Computed values

Crystal, Space group, System, Functional, Remark, Result, experiment
SrO3, Aea2, "(010) surface, 12.9 Å film", r2SCAN+SOC, -, γ_surf 0.58 J/m^2, -
PdRb2F3Cl(110) surface, #38, film 5.3 angstroms in thickness, DFT (PBEsol), -, γ_surf 0.23 J/m^2, -
Al5P3As2, Cm, "(010) surface, 7.8 Å film", hybrid DFT (HSE06), -, ionization potential (IP) 6.09 eV, -
LaCoPdP2, P4/nmm, -, hybrid DFT (HSE06), -, theoretical bandgap 0.00 eV, -
PtSSe, -, sheet, HISS, -, E_vac − E_CBM 4.31 eV, -
V4FeGe3, I4/mcm, -, r2SCAN+rVV10, -, volume per atom 13.3 Å3/atom, -
La4Sr, #139, -, DFT (PBEsol), -, frequency of the lowest Γ-point optical mode (negative values denote imaginary frequencies) 40.55 cm^-1, -
SiC2N4, #224, "Li_C, substitution level 1/16", DFT (r2SCAN), -, theoretical widest gap in the density of states around E_F 3.268 eV; theoretical E_LUMO − E_HOMO 0.000 eV, -
Ba6IrPt2, R-3, "Y substituting for Ba, 1 in 24", hybrid DFT (HSE06), -, substitutional energy -0.21 eV, -
fergusonite NbLaO4, #15, "Cd_Nb, substitution level 1/4", mTASK, -, theoretical widest gap in the density of states around E_F 3.079 eV; theoretical E_LUMO − E_HOMO 0.019 eV, "undoped NbLaO4 (monoclinic fergusonite, C2/c): band gap 4.35 eV (powder, UV-vis diffuse reflectance)"
HfZr2MoC4, C2/m, "(010) surface, 8.1 Å film", v2-sregTM, -, work function 3.46 eV, -
ZrTi2SnSe8, C2/m, "neutral Se vacancy (next to 1 Sn, 1 Ti and 1 Zr), 36-atom cell, from the pure elements", DFT-LDA, -, defect formation energy 1.29 eV, -
ilmenite-type MgGeO3, R-3, "Zr substituting for Mg, 1 in 8", DFT (PBEsol), -, theoretical widest gap in the density of states around E_F 2.569 eV; theoretical E_LUMO − E_HOMO 1.212 eV, "undoped MgGeO3 (Pbca): optical gap 5.68 eV (polycrystal, 295 K, diffuse reflectance)"
AlB2-type TaB2, P6/mmm, "Cd substituting for Ta, 1 in 24", DFT (r2SCAN), -, lattice parameter a 3.086 angstrom; c 3.340 angstrom; mean distance between the dopant and its 12 nearest neighbours 2.477 angstrom; volume change per atom 0.757 %, -
SnAu2SrS4(010) surface, #23, film 19.0 angstroms in thickness, DFT (r2SCAN), -, ionization potential (IP) 5.63 eV, -
TiNbCAs, P-6m2, "Sb substituting for As (next to 6 Ti), 1 in 8", MACE-MPA-0 (machine-learned potential), -, substitutional energy 0.88 eV, -
PbCdSnTe3, Imm2, "(100) surface, 8.8 Å film", DFT-LDA, -, E_vac − E_CBM 4.49 eV, -
fergusonite NbYO4, -, "Ba_Nb, substitution level 1/4", DFT (PBEsol), doubtful, substitutional energy 8.22 eV, -
SnInMg2Sr(100) surface, #107, film 4.7 angstroms in thickness, DFT (r2SCAN), -, γ_surf 0.79 J/m^2, -
In2AgSc3(110) surface, #123, film 9.5 angstroms in thickness, DFT (r2SCAN), -, γ_surf 1.13 J/m^2, -
Mo2SeS3, #6, "sheet, 1L", mTASK, -, theoretical lowest direct bandgap 1.945 eV, -
CoS2, Pa-3, -, hybrid DFT (HSE06), -, magnetic moment 0.33 μB per atom, "saturation moment per atom 0.27 μB (pyrite, given as unpaired electrons per Co, saturation magnetization)"
Hf2Ir6B, Fm-3m, -, mBEEF, -, DOS within ~0.4 eV of E_F 0.334 states/eV per atom, -
AlPd3, #127, "Si_Al, substitution level 1/8", DFT (r2SCAN), -, lattice parameter a 5.370 angstrom; c 4.036 angstrom; mean distance between the dopant and its 8 nearest neighbours 2.545 angstrom; volume change per atom -0.211 %, -
Al2La3Mg, #164, "neutral V_La (next to 4 Al and 4 Mg), 48-atom supercell", DFT-LDA, -, DOS within ~0.4 eV of E_F 0.809 states/eV per atom, -
NbRhCoGa, I-4m2, "neutral Co-on-Nb antisite, 32-atom cell", hybrid DFT (HSE06), -, DOS within ~0.4 eV of E_F 0.207 states/eV per atom, -
Au3Pd2La2, #12, "neutral B_i, 28-atom supercell", r2SCAN+D3(BJ), -, DOS within ~0.4 eV of E_F 0.484 states/eV per atom, -
Au2MnMg, #123, "Ag_Mg, substitution level 1/8", DFT (PBEsol), -, lattice parameter a 3.190 angstrom; c 6.470 angstrom; mean distance between the dopant and its 8 nearest neighbours 2.869 angstrom; volume change per atom -0.218 %, -
Pd2Te3, #148, -, rev-vdW-DF2, -, DOS within ~0.4 eV of E_F 0.517 states/eV per atom, -
SrBiAsO5, P-1, "S substituting for O (site 5 of 5), 1 in 30", hybrid DFT (HSE06), -, theoretical widest gap in the density of states around E_F 4.429 eV; theoretical E_LUMO − E_HOMO 4.429 eV, -
V2CaO5, #11, -, SCAN, -, maximum site-projected spin moment 0.987 μB, -
Mo2W4C3(010) surface, #8, film 9.0 angstroms in thickness, DFT (r2SCAN), -, DOS within ~0.2 eV of E_F 0.726 states/eV per atom, -